Simulation summary

formula, symmetry, system, method, result, expt.
Sr₂PdGa, "R3m, #160", -, the RPA on formation and cohesion (on r²SCAN's orbitals), E_coh (RPA) 2.86 eV/atom; formation energy E_f at the RPA level -0.523 eV/atom, -
KIrF6, R-3, -, r²SCAN, volume 15 Å^3/atom, -
face-centered cubic samarium, -, -, the free ion's multiplets, effective paramagnetic moment μ_eff of the isolated f-electron ion at 300 K 1.6 μ_B, -
Cd₂WMoO₈, "I4̄, #82", -, AFQMC on the volume (with the RPA's size correction), AFQMC bulk modulus 120 GPa; V_AFQMC 12.35 Å^3/atom; auxiliary-field quantum Monte Carlo correction to the volume -0.8 %, -
YNi₄As₂, "P4₂/mnm, #136", -, r²SCAN, magnetization M 0.0 μ_B/atom, -
Cu3Au-type Ni₃In, -, compare: mixture, PBEsol, volume V from the PBE functional revised for solids (PBEsol) 12.48 Å^3/atom; energy of formation ΔEf (GGA-PBEsol) -0.065 eV/atom; highest PBEsol on-site magnetic moment 0.25 μ_B, "Ni3In (P63/mmc): formation enthalpy -46.93 kJ/mol (298.15 K, experimental value quoted from Schmid)"
Li₂Fe₁₂P₇, "P6̄, #174", -, r²SCAN, volume 12 Å^3/atom, -
cubic Laves phase TiCo₂, -, -, r²SCAN, volume 12 Å^3/atom, volume 12.55 Å³/atom (diffraction)
olivine FePO4, Pnma, -, r²SCAN+U, shear modulus 53 GPa; elastic modulus 123 GPa, -
Mg2Ge3O8, P63mc, -, r²SCAN, shear modulus 79 GPa; elastic modulus 204 GPa, -
AlPSe4, I222, -, HSE06, volume 35 Å^3/atom, -
AgCuGa₂Te₂Se₂, "C2, #5", -, HSE06, computed minimum direct energy gap 1.19 eV; computed band gap including spin-orbit coupling 1.03 eV, -
K2Te, Fm-3m, -, "diffusion Monte Carlo on cohesion (with LDA's fixed nodes, against r²SCAN+rVV10)", DMC correction to the cohesive energy 0.03 eV/atom, -
Ba₃Ir₂O₇, "I4/mmm, #139", -, r²SCAN, mass per unit volume 8.72 g/cm^3; ΔE vs. competing phases 55 meV/atom; cohesive energy 5.32 eV/atom; DOS at the Fermi level 0.42 per eV per atom, -
Fe₂Si (diiron silicide), "P3̄m1, #164", (112̄0) slab, r²SCAN, surface energy per unit area 2.1 J m-2, -
Ba₅Pt₂O₉, "P321, #150", -, HSE06, ΔHf -2.0 eV/atom, -